Compound	Symmetry	Case	Functional	Remark	Result	experimental value
HfO2	Pbcn	-	DD-r²SCANH with spin-orbit coupling	-	calculated band gap Eg 7.37 eV	HfO2 (phase not stated): band gap = 5.9 eV
CaNi2Si2	I4/mmm	(103) surface, no spin	r2SCAN	-	γ_surf 1.28 J/m²	-
Sr2Hf7O16	R-3	-	HSE06	-	largest eigenvalue of the HSE06 κl tensor at room temperature 6.30 W/m·K	-
MgB2N2(10-14) slab	R-3m	-	r2SCAN	-	valence band maximum below the vacuum level 2.30 eV	-
Zr5Zn4	I4/mmm	(109) surface	r2SCAN	-	WF 4.11 eV	-
MgCd2PI3	Pm	-	ensemble Monte Carlo (on r²SCAN's valleys corrected by HSE06)	-	drop in electron drift velocity from its peak to its value at twice the peak field 30 %; maximum of the electron velocity–field curve 1.16 10⁷ cm/s; E-field to attain 90% of max. electron velocity 43 kV/cm; longitudinal electron mobility (∥ E, Monte Carlo) 270 cm²/Vs; electric field at peak electron drift velocity 58 kV/cm; electron ⟨E⟩ at 100 kV/cm 0.583 eV	-
Sr2AgSc2Ge2VO12	I41/acd	temperature: 300	PBEsol	-	κ_lat,c (300 K, BTE, PBEsol) 1.38 W/m·K	-
PbSnO2	P4mm	-	r2SCAN	-	theoretical density 7.75 g cm⁻³; atomization energy per atom 4.26 eV/atom	-
Ir2Al3	Immm	-	r2SCAN	-	incompressibility 213 GPa	-
Li2CdAl	F-43m	-	r²SCAN, from the optical spectrum	-	Drude plasma frequency 6.89 eV	-
Ce2CdN2Se2	P42/nmc	-	HSE06	-	magnetic moment per atom 0.00 μ_B/atom	-
SiTe2	I-42d	-	Meep, on r²SCAN with the gap of HSE06	-	flat-lens zone efficiency at λ = 532 nm 78 %	-
W5ReC6(21-30) slab	P-62m	-	r2SCAN	-	γ_surf 4.01 J/m²	-
Sc2Cd2O	P4/nmm	-	r²SCAN+rVV10	-	highest zero-field quadrupole resonance frequency of scandium-45 2.42 MHz	-
LaTa3O6	P6322	temperature: 300	HSE06	-	κL along the highest-κL direction (BTE, HSE06, 300 K) 37.02 W/m·K; direction-averaged LTC in the isotopically pure limit at room temperature (phonon BTE at the HSE06 level) 27.38 W/m·K; τ_4ph⁻¹/τ_tot⁻¹ for heat-carrying phonons at room temperature (HSE06, Boltzmann equation) 3.1 %; mean free path above which phonons carry half of the heat at room temperature (Boltzmann transport, HSE06) 66.9 nm; lattice thermal conductivity along the a axis at room temperature from the Boltzmann transport equation with HSE06 37.02 W/m·K; κph,b (300 K, HSE06 BTE) 37.02 W/m·K	-
tetragonal zircon BiVO4	-	temperature: 300	r2SCAN	-	lattice contribution to the thermal conductivity at room temperature, maximized over direction (Boltzmann equation, r2SCAN functional) 2.50 W/m·K; average LTC at room temperature excluding isotope scattering, from r2SCAN Boltzmann transport calculations 1.86 W/m·K; Γ_4ph/Γ_total of heat-carrying phonons at room temperature (r2SCAN, BTE) 19.8 %; mean free path above which phonons carry half of the heat at room temperature (Boltzmann transport, r²SCAN) 3.4 nm; lattice thermal conductivity along the a axis at room temperature from the Boltzmann transport equation with r2SCAN 1.53 W/m·K; lattice thermal cond. κ_latt ∥ b (T = 300 K, r2SCAN, Boltzmann eq.) 1.53 W/m·K	BiVO4 (C2/c): thermal conductivity = 1.74 W/(m K) (polycrystal, 96% dense, 295 K, laser flash diffusivity with DSC heat capacity)
La2YGa2Al3O12	I41/acd	temperature: 300	r2SCAN	-	phonon thermal conductivity along the c axis at room temperature from r2SCAN Boltzmann transport calculations 7.51 W/m·K	-
TlCuHfSe3	Cmcm	temperature: 600, bands: hse06, carriers: electrons, doping: 19	phonons at Γ and the response to a field (r²SCAN+rVV10)	-	DC dielectric constant specified in the AMSET settings 38.9; effective polar optical phonon energy 17 meV	-
KF	P63/mmc	-	HSE06	-	maximum phonon frequency ω_max at Γ (HSE06, no NAC) 262 cm^-1; HSE06 IIR of the most intense line 190 km/mol per formula unit; summed intensity of all IR-active modes per unit volume with the HSE06 hybrid functional 7.57 km/mol per Å³; HSE06-calculated ratio of the strongest infrared line's strength to the summed strength of all lines 65 %; position of the strongest IR peak (HSE06) 168 cm^-1	KF (Fm-3m): highest zone-centre phonon = 185.8 cm⁻¹
LuMgAu2Sn2	P-4m2	-	r²SCAN, for the best-conducting or the mean polarisation	above a zero of ε1 at 1.32 eV that is too damped to count	ħω_p of the lowest plasmon (most conductive polarisation or polarisation average) 13.39 eV	-
LuYGaSbO7	Imma	-	r2SCAN	-	ΔHf -2.80 eV/atom	-
DyCu2Si2	I4/mmm	pair: Cu Si	a learned potential	-	energy cost of the most favorable two-atom site exchange from a machine learning interatomic potential, in cells relaxed by that potential and not by DFT 1.56 eV; E(lowest other ordering) − E(crystal) from an ML potential (ML-relaxed cells without DFT relaxation, smallest cells only unless clearly negative in another) 156 meV per atom	-
PtSeS	F-43m	start: r²SCAN, carriers: electrons	G0W0@r²SCAN, with spin-orbit coupling where it matters, averaged at 300 K, over all directions	-	mean G₀W₀ electron effective mass 0.36 m0	-
Ni5PdS4	C2	-	r2SCAN	-	magnetic moment per atom 0.00 μ_B/atom	-